With EV93, we obtain for chalcopyrite magnesium silicon arsenide (+3.6% shear strain between [001] and [100]) a calculated smallest direct gap of 1.546 eV. In experiments on unstrained MgSiAs2 (I-42d), the band gap is 1.83 eV.
Calculations on WZnAl2 [I-4m2, #119] (-2% biaxial strain in the (001) plane) with SOGGA (remark: without LO-TO splitting) yield a highest zone-center phonon frequency of 401 cm⁻¹.